First-principles data

compound, symmetry, theory, volume per atom [Å^3/atom], observed
Li3Zn2SbO6, "C2/m, #12", r2SCAN meta-GGA, 9.6, -
KNi4Ge3, P4/mmm, r2SCAN meta-GGA, 17.3, -
Ag2MgSiSe3S, Cm, r2SCAN meta-GGA, 24.2, -
W24N47Cl, "C2, #5", r2SCANh, 20.1, -
Pd2GeSi, P21/m, r2SCAN meta-GGA, 15.5, -
Nd2CuInS5, "Pnma, #62", r2SCAN meta-GGA, 20.9, -
Mg2AlGe2P5, I-4, r2SCAN meta-GGA, 21.7, -
Ca8Pd7ThF48, "R-3, #148", HSE06 hybrid DFT, 16.4, -
K2Au3Si4O8, "P6/mmm, #191", r2SCAN meta-GGA, 18.2, -
K3BiS3, P213, r2SCAN meta-GGA, 30.4, "volume = 30.13 Å³/atom (298 K, diffraction)"
Ta6W5Sb2, P4/mmm, r2SCAN meta-GGA, 18.9, -
MgHfZr4N6, "Cmmm, #65", r2SCAN meta-GGA, 11.7, -
NbRh4Ga3, C2/m, r2SCAN meta-GGA, 14.3, -
BePdCl6, "P1, #1", r2SCAN meta-GGA, 25.0, -
ordered Sn0.1Si0.9, "P21, #4", r2SCAN meta-GGA, 21.3, -
IrBe, "P-6m2, #187", r2SCAN meta-GGA, 11.4, -
BaMgH3Br, "Pnma, #62", r2SCAN0, 17.9, -
BiVO5, "C2/c, #15", r2SCAN+U, 15.7, -
Hf2TaSb2, "I4/mmm, #139", r2SCAN meta-GGA, 21.9, -
Sr4GeSe2, I-42d, r2SCAN meta-GGA, 31.2, -
CuAlSnS4, "I-4, #82", r2SCAN meta-GGA, 21.7, -
FeNiPt, "Imm2, #44", r2SCAN meta-GGA, 12.8, -
IrGe2, "Fm-3m, #225", r2SCAN meta-GGA, 17.3, -
MoPd, "P4/nmm, #129", DFT (PBEsol), 14.8, -
Co7Te3O20, P2/m, r2SCAN+U, 9.6, -
NaYGeS3, "P21/m, #11", r2SCAN+rVV10, 22.5, -
Ag3Sb, "Pmmn, #59", r2SCAN meta-GGA, 19.5, volume = 19.03 Å³/atom (diffraction)
Ca2MgCdS4, "P2/m, #10", r2SCAN+rVV10, 20.7, -
Mg5In6O8(PO4)4, "C2/m, #12", r2SCAN+rVV10, 11.3, -
Th2TiN3, Immm, r2SCAN meta-GGA, 15.1, -
ZrZn3Al4, "P4/mmm, #123", r2SCAN meta-GGA, 16.0, -
Sr5Bi2Te2, "R3, #146", r2SCAN+rVV10, 37.1, -